DFT results

1. GaInN2 (R3m), (11-20) facet, 5.1 Å thick layer: DFT-r2SCAN ionization potential 5.3 eV
2. Heusler AlRu2Ti, neutral vacant ruthenium site (VRu), 32-atom supercell, elemental reference states: SevenNet-0 (machine-learned potential) formation energy E_f 1.8 eV
3. TiCoNi2Al2 (P3m1): DFT-PBE ΔH_f -0.6 eV/atom
4. Ta2Nb2As3P (P1): PET-MAD-S 1.6 (machine-learned potential) modulus of rigidity (Hill average) 94.97 GPa, Hill Young's modulus E_H 238.5 GPa, frequency of the highest optical mode at Γ in the computed cell 342.0 1/cm, enthalpy of mixing ΔH_mix from the C2 end members Nb4As3P and Ta4As3P 0.629 meV atom⁻¹, ν_H 0.256, longitudinal acoustic velocity (polycrystalline average) 5.443 km s⁻¹
5. Hf2MgO5 (Cmcm), (001) facet, 15.5 Å thick layer: DFT-PBE (remark: doubtful: it includes the strain energy of another functional's geometry) surface energy 1.7 J/m2
6. GeSiO4 (Cmmm), (010) facet, 9.3 Å thick layer: PBE+D3 (remark: doubtful: it includes the strain energy of another functional's geometry) surface energy 1.3 J/m2
7. Ga4P2AsSb (R3m), (11-20) facet, 8.1 Å thick layer: DFT-PBE electron affinity (EA) 3.9 eV
8. MnV3Ta2 (R-3m), neutral vacant vanadium site (Va_V), 24-atom simulation cell: DFT-PBEsol max. displacement of host atoms 0.132 Å
9. PtS (P4_2/mmc), -0.75% biaxial strain in the (001) plane: PBE0@PBE calculated largest energy gap near the Fermi level 2.196 eV, calculated E_gap (HOMO-LUMO) 2.196 eV [lab value: unstrained PtS (P42/mmc): optical gap = 1.4 eV (at an unstated temperature, by diffuse reflectance)]
10. NiCoTa4 (I422): DFT-PBE ρ 14.89 g/cm^3, ⟨d_NN⟩ 2.572 Å, mean Co–neighbor distance (10 nearest neighbors) 2.594 Å, mean Ni–neighbor distance (10 nearest neighbors) 2.594 Å
11. Fe2PdPtNi4 (Pmm2): DFT-PBEsol magnetization M 1.2 Bohr magnetons per atom
12. SiGe5P6, 2D sheet: revTPSS (remark: doubtful: the result may have an error that comes from the set-up or the analysis) ionization potential 5.7 eV
13. monoclinic HfO2: DFT-r2SCAN calculated largest energy gap near the Fermi level 4.495 eV, calculated E_gap (HOMO-LUMO) 4.495 eV [lab value: band gap = 5.7 eV (monoclinic)]
14. TiZrBa2O6 (P4mm), lanthanum replacing zirconium (LaZr), 1 of 4 replaced: DFT-PBE (remark: doubtful) substitution energy E_sub 3.6 eV
15. Rh2MgO4 (I4_1/amd), chromium replacing rhodium (CrRh), 1 of 8 replaced: DFT-r2SCAN unit-cell parameter a 6.027 Å, c-axis length 8.523 Å, avg. dopant–NN distance (6 neighbors) 2.009 Å, change in cell volume per atom -0.995 %
16. MgAgAs-type PtTiGe, (110) facet, 12.5 Å thick layer: rSCAN calculated direct band gap 0.241 eV
17. In4As3P (P-43m), neutral oxygen interstitial defect (O_i), 32-atom supercell, elemental reference states: DFT-PBE formation energy E_f -1.5 eV
18. siderite (FeCO3): DFT-r2SCAN unit-cell parameter a 4.705 Å, c-axis length 15.00 Å [lab value: a = 4.692, c = 15.38 Å (siderite, single crystal, X-ray diffraction)]
19. Ir2Ca2S5O (Amm2): SevenNet-l3i5 (machine-learned potential) (remark: doubtful: the cell and its end members may not have kept one structure) enthalpy of mixing ΔH_mix from the Cmcm end members CaIrO3 and CaIrS3 119.3 meV atom⁻¹
20. WMoCuLi2O8 (P1), neutral vacant lithium site (VLi) (site 2 of 2), 26-atom simulation cell: r2SCAN+rVV10 net magnetic moment of the simulation cell (spin only) 3 Bohr magnetons, largest on-site spin moment 0.927 Bohr magnetons
21. TaBiS4 (Cm), 2D sheet, 3-layer-thick film: PBE+D3(BJ) ⟨d_NN⟩ 2.494 Å, thickness between the outermost atoms 15.07 Å
22. α-quartz GeO2, (0001) facet, 9.6 Å thick layer: r2SCAN+rVV10 (remark: doubtful: it includes the strain energy of another functional's geometry) surface energy 0.7 J/m2
23. ZrSi2-type HfGe2: WC D(E) averaged from about 0.4 eV below to about 0.4 eV above E_F 0.278 states/eV per atom
24. alpha-SnSe (Pnma), sheet, 1 layer: DFT-HSE06 electron affinity (EA) 3.2 eV [lab value: SnSe (orthorhombic (GeS-type, Pnma)): electron affinity = 4.03 eV ((100) face, photoemission plus optical absorption)]